PET-MAD-S 1.6+D3(BJ) (machine-learned potential) gives 3R-GaSe (remark: without LO-TO splitting) a highest-frequency Γ mode without LO–TO splitting of 305 1/cm. As measured, it has a highest zone-centre phonon of 307.4 cm⁻¹ (γ, single crystal, 298 K, A1 mode, Raman scattering). hybrid DFT (HSE06) gives CaIr3B (Pm-3m) (remark: without LO-TO splitting) a highest-frequency Γ mode without LO–TO splitting of 597 1/cm. DFT (PBEsol) gives Zr₃Ca₂O₈ (C2/m) (remark: without LO-TO splitting) a highest-frequency Γ mode without LO–TO splitting of 634 1/cm. r2SCAN+rVV10 predicts that SnPbSi2Te6 (P312) (remark: without LO-TO splitting) has a highest-frequency Γ mode without LO–TO splitting of 468 1/cm. DFT (r2SCAN) gives CrRbS₂ (R3m) (+1% equibiaxial strain in (101̄0)) (remark: without LO-TO splitting) a highest-frequency Γ mode without LO–TO splitting of 329 1/cm. BEEF-vdW predicts that BiRb₃Se₄ (I4̄3m) (remark: without LO-TO splitting) has a highest-frequency Γ mode without LO–TO splitting of 182 1/cm. DFT (PBEsol) predicts that CaS₂ (C2/c) (remark: without LO-TO splitting) has a highest-frequency Γ mode without LO–TO splitting of 410 1/cm. DFT (r2SCAN) predicts that double perovskite TaLa₂LiO₆ (remark: without LO-TO splitting) has a highest-frequency Γ mode without LO–TO splitting of 737 1/cm. hybrid DFT (HSE06) predicts that ZrSnCl₆ (R3̄) (uniaxially strained by -0.8% along [0001]) (remark: without LO-TO splitting) has a highest-frequency Γ mode without LO–TO splitting of 327 1/cm. DFT (r2SCAN) gives AlInAsBi (Pmm2) (on the lattice of AlInSbBi) (remark: without LO-TO splitting) a highest-frequency Γ mode without LO–TO splitting of 279 1/cm. DFT (PBEsol) gives InNb₅ (P4/mmm) (remark: without LO-TO splitting) a highest-frequency Γ mode without LO–TO splitting of 225 1/cm. hybrid DFT (HSE06) predicts that LaCu2Au (P4/mmm) (remark: without LO-TO splitting) has a highest-frequency Γ mode without LO–TO splitting of 139 1/cm. rVV10 predicts that HfV2S4Se2 (P-3m1) (on the lattice of TiV2S4Se2) (remark: without LO-TO splitting) has a highest-frequency Γ mode without LO–TO splitting of 359 1/cm. SG4 gives TaP (I4₁md) (remark: without LO-TO splitting) a highest-frequency Γ mode without LO–TO splitting of 410 1/cm. Experimentally, it has a highest zone-centre phonon of 410.9 cm⁻¹ (non-centrosymmetric body-centred tetragonal (NbAs type), single crystal, 300 K, polarized micro-Raman). DFT (r2SCAN) predicts that BaAuSn (P63/mmc) (-0.75% biaxial strain in the (11-20) plane) (remark: without LO-TO splitting) has a highest-frequency Γ mode without LO–TO splitting of 151 1/cm. DFT (r2SCAN) gives Mo2Ti3Mn (R-3m) (remark: without LO-TO splitting) a highest-frequency Γ mode without LO–TO splitting of 417 1/cm.